Simulation summary

According to DFT-r2SCAN, Al2Ti2O7 (C2/m) has an electron effective mass of 1.67 mₑ. According to DFT-HSE06, CsCN (R3m) has an electron effective mass of 0.69 mₑ. At the mBJ level, KAsS3 (Immm) shows an electron effective mass of 1.27 mₑ. According to rVV10, C4H16B5NO11 (P1) (+0.75% biaxial strain in the (001) plane) (remark: doubtful: the cell isn't fully relaxed) has an electron effective mass of 0.72 mₑ. According to HSEsol, Al6Te2Se3S (P3m1) (-1% biaxial strain in the (0001) plane) has an electron effective mass of 0.45 mₑ. According to DFT-r2SCAN, wurtzite CdSe (P63mc) (-2.4% uniaxial strain along [1-100]) has an electron effective mass of 0.10 mₑ. Experiment gives unstrained CdSe (P63mc) an electron mass of 0.13 m_e (at Γ). At the DFT-PBEsol level, Zn2Cd2S3Se (Pmm2) shows an electron effective mass of 0.12 mₑ. At the r²SCAN+D3(BJ)-ATM level, C2H6Hg (P2_1/c) (+3.38% shear strain between [001] and [010]) shows an electron effective mass of 0.78 mₑ. At the rev-vdW-DF2 level, ZrTeSe4 (C2/m) (+3% biaxial strain in the (100) plane) (remark: doubtful: the gap is so narrow that the bands may be inverted) shows an electron effective mass of 0.10 mₑ. According to DFT-PBEsol, Li2MgGeTe4 (I-4) (remark: doubtful) has an electron effective mass of 0.61 mₑ. According to DFT-HSE06, Si4H8N2S2 (C2/c) has an electron effective mass of 1.17 mₑ. According to r²SCAN+D3(BJ), C6H12Te2 (P-1) has an electron effective mass of 1.76 mₑ. According to r²SCAN+D3(BJ)-ATM, C8H14O6Te2 (P-1) has an electron effective mass of 1.77 mₑ. At the LDA (VWN) level, Pb3Be3S2Se4 (Cm) (remark: doubtful) shows an electron effective mass of 0.88 mₑ. At the DFT-r2SCAN level, BaAl4O7 (C2/c) (+2.4% uniaxial strain along [001]) shows an electron effective mass of 0.43 mₑ. At the DFT-r2SCAN level, NaSrHfNbO6 (F-43m) (+3% biaxial strain in the (001) plane, other dimensions held) shows an electron effective mass of 0.57 mₑ. According to TASK, CdP2 (Pna21) (at 2 GPa) has an electron effective mass of 0.54 mₑ. At the DFT-PBEsol level, SrPbH2O2ClBr (P3m1) (+0.8% uniaxial strain along [11-20]) shows an electron effective mass of 0.46 mₑ. According to r²SCAN+D3(BJ), TeAsI (P3m1) (remark: doubtful) has an electron effective mass of 0.88 mₑ. According to rVV10, C20H14N4 (P-1) (at 3 GPa) has an electron effective mass of 1.58 mₑ. At the DFT-PBEsol level, Bi2S3 (P2_1/m) (remark: doubtful) shows an electron effective mass of 0.29 mₑ. In the lab, Bi2S3 (Pnma) shows an electron mass of 0.76 m_e (polycrystal, 3.4e+19 carriers per cm³, 295 K). According to r²SCAN+D3(BJ)-ATM, orthorhombic SrSnO3 (Pnma) (+5.4% shear strain between [001] and [010]) has an electron effective mass of 0.36 mₑ. At the DFT-PBEsol level, CsRbNiH4 (I-4m2) shows an electron effective mass of 0.65 mₑ. At the r²SCAN+D3(BJ) level, C16H4Cl4N4 (P-1) (at 1.5 GPa) shows an electron effective mass of 1.78 mₑ. According to AK13, Li12As2BiP (Imm2) (-2.4% uniaxial strain along [010]) has an electron effective mass of 0.37 mₑ. At the vdW-DF-cx level, RbCdCO3H (P-6m2) (on the lattice of KCdCO3H) shows an electron effective mass of 0.34 mₑ. At the DFT-HSE06 level, In6GaP7 (R3) shows an electron effective mass of 0.09 mₑ. At the DFT-r2SCAN level, elpasolite Cs2KGaF6 (+3% uniaxial strain along [001], other dimensions held) shows an electron effective mass of 0.48 mₑ. According to TASK, CH4N2O (Pnma) (remark: doubtful) has an electron effective mass of 3.38 mₑ. At the rVV10 level, C9H3BCl4F2N2 (P-1) (at 1.5 GPa) shows an electron effective mass of 2.35 mₑ. According to DFT-r2SCAN, Ag3TeS3F (R3m) (remark: doubtful) has an electron effective mass of 0.72 mₑ. At the r²SCAN+D3(BJ) level, C5H5NO (P4_12_12) (remark: doubtful) shows an electron effective mass of 4.17 mₑ.